{"compound": "NaVMoO6", "space_group": "Cm, no. 8", "method": "r2SCAN", "mh* (2° from a) [m0]": 4.7, "mh* along b [m0]": 7.7, "valence-band hole effective mass at an angle of 2° to the reciprocal axis c* [m0]": 8.9}
{"compound": "Ba3InRu2O9", "space_group": "P-3m1, no. 164", "method": "r2SCAN", "mean atomic volume [A^3/atom]": 14, "measured": "Ba3InRu2O9 (P63/mmc): volume 14.11 Å³/atom (diffraction)"}
{"compound": "La2MgNi4Ga3", "space_group": "P-4m2, no. 115", "method": "r2SCAN", "4s orbital population per Ga atom (occupied states)": 1.3, "barycentre of the filled part of the Ga 4s band referenced to the Fermi energy [eV]": -6.68, "4p orbital population per Ga atom (occupied states)": 2.5, "barycentre of the filled part of the Ga 4p band referenced to the Fermi energy [eV]": -2.61}
{"compound": "RaBiBS4", "space_group": "C2/m", "method": "r2SCAN+rVV10", "valence-band separation Ev1 − Ev2 [eV]": 0.11}
{"compound": "CaY3Pd12", "space_group": "P4/mmm", "method": "r2SCAN", "unscreened Drude plasma frequency ħω_p [eV]": 4.25, "smallest principal value of unscreened ħω_p [eV]": 4.13, "energy of the lowest plasmon mode [eV]": 9.34, "solar absorptance of an opaque sample [%]": 51, "visible transmittance T_vis at a film thickness of 10 nm [%]": 23, "hyperbolic bandwidth [eV]": 0.00}
{"compound": "GdRuRhGe2", "space_group": "I-4m2, no. 119", "method": "r2SCAN", "total magnetic moment per atom [Bohr magnetons per atom]": 1.4}
{"compound": "TiTa3Al2C2", "space_group": "P3m1, no. 156", "method": "r2SCAN", "resistivity–mean free path product along the worst axis [×10⁻¹⁶ Ω m²]": 50.1}
{"compound": "Zn3CoFe8O16", "space_group": "P-4m2", "method": "r2SCAN+U", "bulk/shear modulus ratio": 2.47, "longitudinal acoustic velocity [km s⁻¹]": 7.34, "shear-wave speed cs [km s⁻¹]": 3.76, "average elastic wave velocity vm [km s⁻¹]": 4.22, "Debye temperature [K]": 568, "minimum lattice thermal conductivity [W/(m K)]": 1.7}
{"compound": "Ti4AlGe7", "space_group": "I-4m2, no. 119", "method": "r2SCAN", "B0 [GPa]": 119}
{"compound": "Ba2SrPd9", "space_group": "R-3m, no. 166", "method": "r2SCAN", "normalized volume derivative of the magnetic moment, (V/M)(dM/dV)": 8.24, "B [GPa]": 95.2}
{"compound": "Cs2RbCrH6", "space_group": "Fm-3m", "method": "r2SCAN", "shortest Cr–H bond length [Å]": 1.76, "shortest Rb–H bond length [Å]": 2.77, "shortest Cs–H bond length [Å]": 3.24}
{"compound": "Mo5Mn", "space_group": "Cmmm, no. 65", "method": "r2SCAN", "average QTAIM charge of Mo [e]": -0.03, "average QTAIM charge of Mn [e]": 0.17}